DFT results

Hf3Rh2Co (P4/mmm, No. 123), Ir_Rh center, doped with 12.5% iridium by rev-vdW-DF2 (remark: doubtful) => total spin magnetic moment of the cell 1.635 Bohr magnetons
wadsleyite (Mg2SiO4) (Imma, No. 74), B_Si center, 1 of 4 replaced by r2SCAN-L (remark: doubtful: it includes the strain energy of another functional's geometry) => ΔE_sub 4.43 eV
Sc2RuGeSi (C2/m, No. 12) by PET-OMat-S (machine-learned potential) (remark: without LO-TO splitting) => ω_max(Γ) 414 1/cm
Li3SrTa4O12 (Im-3, No. 204), Cu_Li center, 1 of 6 replaced by r2SCAN+D3(BJ)-ATM => ΔE_sub 3.59 eV
MnAuAg (I4mm) by SevenNet-0 (machine-learned potential) => atomic volume 17.0 Å^3/atom
Sr3PbO5 (P-43m, No. 215) by B3LYP => calculated energy band gap 2.03 eV
Pd2InSb (P-6m2, No. 187), Mg_In center, 1 of 8 replaced by PET-MAD-S 1.6 (machine-learned potential) => ΔE_sub -0.05 eV
NaAgGa2Te4 (I-42m) by r²SCAN => me* 0.10 m_e
RhPdIn2 (P4/mmm, No. 123), Pd_Rh^{×} center, 32-atom supercell, elemental reference states by HSE (remark: doubtful: it includes the strain energy of another functional's geometry) => formation enthalpy 0.03 eV
Zr3S2Te4 (P3m1), Hf substituting for Zr (site 2 of 3), 1 in 12 by r2SCAN+D3(BJ)-ATM (remark: doubtful) => electronic density of states near the Fermi level (within about 0.4 eV) 0.194 states/eV per atom
4H-SnS2 (P6_3mc, No. 186), Be_Sn center, 1 of 8 replaced by r2SCAN+D3(BJ) => calculated largest energy gap near the Fermi level 1.404 eV, calculated E_gap (HOMO-LUMO) 1.404 eV [experiment: undoped SnS2 (4-layer polytype, P63mc): band gap = 2.22 eV (optical absorption)]
Zn6S5Se (Cm), I substituting for S (site 3 of 5), 1 in 15 by r²SCAN => lattice parameter a 6.741 Å, unit-cell edge length b 3.893 Å, c 19.26 Å, mean distance between the dopant and its 4 nearest neighbours 2.796 Å, ΔV_atom/V_atom 4.137 %